Computed values

| Compound | Space group | System | Theory | Remark | Result | lab value |
|---|---|---|---|---|---|---|
| Ti4Fe | I4/m | at 3 GPa | PET-OMat-S (machine-learned potential) | - | lowest zone-centre optic mode frequency (negative when imaginary) 69.33 1/cm | - |
| MoPd₄ | I4/m | (001)-plane biaxial strain: +3% | MEAM (force field) | - | strain-induced change in total energy 11.71 meV/atom; half-trace of the in-plane stress tensor (compression negative) 3.872 GPa | - |
| HfCo3Zn2 | P4/mmm | - | PET-OMat-S (machine-learned potential) | - | B0 149 GPa | - |
| KAlSiO₄ | I4̄ | (110)-plane biaxial strain: +2.4% | DFT-PBEsol | - | low-frequency dielectric constant 6 | - |
| Ag8Al | I4/mmm | - | EAM (force field) | without LO-TO splitting | top zone-centre optical mode 215 1/cm | - |
| BeZnTe₂ | Pmc2₁ | - | DFT (LDA) | - | hole effective mass (harmonic mean over directions) 0.308 m₀ | - |
| Cs3Ag2Cl2Br3 | I4/mmm | -2% uniaxial strain along [110] | DFT-r2SCAN | - | strain-induced change in total energy 1.664 meV/atom; uniaxial stress (tension positive) -0.732 GPa | - |
| LaFe₂Al | R3̄m | - | DFT-r2SCAN | - | density 5.806 g/cm3; mean NN distance 2.569 Å; cell parameter a 4.295 Å; c lattice constant 14.91 Å; mean distance between the iron site and the 10 closest atoms 2.785 Å | - |
| CaMgRh₂N₂ | Fmmm | - | HISS | - | density of states N(E) averaged over approximately EF ± 0.4 eV 0.297 states/eV per atom | - |
| β-tellurium(VI) oxide | - | (101̄0)-plane biaxial strain: -0.8% | PET-MAD-S 1.6 (machine-learned potential) | - | atomic volume 11 Å³/atom | unstrained TeO3 (R-3c): volume = 11.27 Å³/atom (diffraction) |
| molybdenum(III) chloride | R3̄c | - | DFT-HSE06 | - | calculated smallest direct gap 2.684 eV; maximum atom-resolved spin moment 2.223 μ_B | - |
| InBN2 | P-4m2 | +1.5% biaxial strain in the (110) plane | r2SCAN+rVV10 | - | calculated bandgap 0.9 eV | - |